DFT results

tetragonal Ru2Ge3
functional: DFT (r2SCAN)
volume: 15.3 Å³/atom
experiment: volume 14.76 Å³/atom (diffraction)

SnSi9C2 (Cm), -1% uniaxial strain along [010]
functional: GFN1-xTB (tight binding)
volume: 18.2 Å³/atom

TaWCo6 (P-6m2), -2.4% biaxial strain in the (11-20) plane
functional: DFT-PBEsol
volume: 11.0 Å³/atom

Ruddlesden-Popper Sr2TiO4
functional: DFT-PBEsol
volume: 13.4 Å³/atom
experiment: volume 13.58 Å³/atom (diffraction)

Mg4NSbCl2 (I-4m2)
functional: DFT-PBEsol
volume: 19.4 Å³/atom

MgInAlO4 (R3m), at 3 GPa
functional: DFT (r2SCAN)
volume: 11.0 Å³/atom

SbBP2 (P3m1), at 3 GPa
functional: rev-vdW-DF2
volume: 18.3 Å³/atom

KO3Br (R3m), -1% biaxial strain in the (0001) plane
functional: PBE+D3
volume: 17.4 Å³/atom
experiment: unstrained KO3Br (R3m): volume 16.95 Å³/atom (diffraction)

WMoS4 (R3m)
functional: GFN1-xTB (tight binding)
remark: doubtful: it relaxed to a cell whose proportions differ from the given one's by over 8%
volume: 17.2 Å³/atom

PbSiO4 (Cmmm)
functional: SevenNet-0+D3(BJ) (machine-learned potential)
volume: 10.8 Å³/atom

TiSiC2 (P3m1), -0.75% biaxial strain in the (0001) plane
functional: DFT-PBEsol
volume: 11.4 Å³/atom

MgZnSe2 (P3m1)
functional: DFT (r2SCAN)
volume: 24.5 Å³/atom

Hf2Ni3Ge (P63/mmc)
functional: DFT-PBE
volume: 14.3 Å³/atom

AlP (P63/mmc)
functional: DFT-PBEsol
volume: 19.4 Å³/atom

WCu (R-3m)
functional: EAM (force field)
volume: 15.1 Å³/atom

TaNb3O8 (Cmmm)
functional: DFT-PBEsol
volume: 11.7 Å³/atom